LDA gives Fe substituting for Co in CoSi2 (R-3m) (under -2.25% of biaxial strain in the (111) plane, 1 in 8) (remark: doubtful: it includes the strain energy of another functional's geometry) an energy of substitution of 0.56 eV.

PET-MAD-S 1.6 (machine-learned potential) gives InGaTe5 (I-4) a B0 of 17 GPa.

r²SCAN gives Ga_Sn (site 2 of 3) in HfSn3O8 (Pmmm) (1 in 6) a total spin magnetic moment of the cell of 0.926 μ_B and a largest on-site spin moment of 0.130 μ_B.

r²SCAN predicts that PtNi2Si3 (P-4m2) has a DOS within ~0.4 eV of EF of 0.418 states/eV per atom.

LDA gives the (100) facet of Co2GeSi (P2_1) (4.5 Å film) a work function Φ of 4.83 eV.

PBE predicts that a two-dimensional crystal of α-SnSe (3 layers) has an electron affinity χ of 3.52 eV. As measured, SnSe (orthorhombic (GeS-type, Pnma)) has an electron affinity of 4.03 eV ((100) face, photoemission plus optical absorption).

PBEsol predicts that a slab cut parallel to the (10-10) plane of Hf (about 11 Å thick, with Ta for the outermost Hf) has an average distance from each atom to its closest neighbor of 2.903 Å, a thickness between the outermost atoms of 8.041 Å and a minimum distance d_min from a substitution site to any atom in the rest of the slab of 2.809 Å.

PBE gives the (010) facet of Al2GaP2As (Imm2) (3.9 Å film) an electron affinity χ of 3.69 eV.